Computed values

Crystal; Space group; observed; Theory; V/N [Å³/atom]
Ba2Si3O6(TeO3)2; P2_13, no. 198; -; r²SCAN; 14.1
ZnAl2SnP4; I-4, no. 82; -; r²SCAN; 21.5
scheelite LuVO4; -; LuVO4 (I41/amd): volume 12.80 Å³/atom (298 K, diffraction); r²SCAN; 11.3
SrLaAlHfO6; R3; -; r²SCAN; 12.2
Ca2Sb2O7; Imma, no. 74; Ca2Sb2O7 (Fd-3m): volume 12.27 Å³/atom (diffraction); HSE06; 12.7
NaSc3O3N; Pm-3m; -; r²SCAN; 10.9
InMoSe2; P63/mmc; -; PBEsol; 22.0
Sn5TeS4; Cmc21; -; r²SCAN; 27.6
La3Bi2Te3; P4/nmm, no. 129; -; r2SCAN+rVV10; 33.2
ScMgNiIn; F-43m, no. 216; -; HSE06; 17.3
(NH4)6Zn6RhF21; R-3, no. 148; -; r2SCAN+rVV10; 8.1
ReOs3B4; P-6m2, no. 187; -; r²SCAN; 10.4
LaRu2As2; I4/mmm, no. 139; -; r²SCAN; 19.0
CuAu-ordered CuAlS2; -; CuAlS2 (I-42d): volume 18.38 Å³/atom (diffraction); r²SCAN; 18.3
Tl2CuBrCl2; Cmmm; -; r²SCAN; 28.4
Ti3C2Cl; P-3m1, no. 164; -; PBEsol; 12.1
Ca3Al2Ge3O12; Ia-3d; -; r²SCAN; 11.1
KTaWO6; P3; -; r2SCANh; 15.6
Y3NiRh2; P-3m1, no. 164; -; r²SCAN; 19.8
LiTl2GaF6; Fm-3m; -; r²SCAN; 13.8
Pb5SnTe6; P-3m1; -; vdW-DF-cx; 33.4
ordered W0.5Mo0.5O3; Pm, no. 6; -; r2SCAN+rVV10; 12.3
Ni3Be2Si2; R3m, no. 160; -; r²SCAN; 10.5
MoGeSi; P3212; -; r²SCAN; 14.2
GaVO4; Cmcm, no. 63; -; r²SCAN; 11.5
B2OS2; Cmc21; -; HSE06; 12.7
Ba3Y2O6; I4/mmm; -; r²SCAN; 18.7
ScHf2Ta4Nb8; I4/mmm, no. 139; -; r²SCAN; 19.0
TaC; P6_3/mmc, no. 194; TaC (Fm-3m): volume 11.04 Å³/atom (diffraction); r²SCAN; 11.4
AuScO2; R-3m, no. 166; -; r2SCAN+rVV10; 13.7
NaCa2Br5; Cmcm, no. 63; -; HSE06; 36.3
BaHfF6; R-3, no. 148; -; r²SCAN; 14.8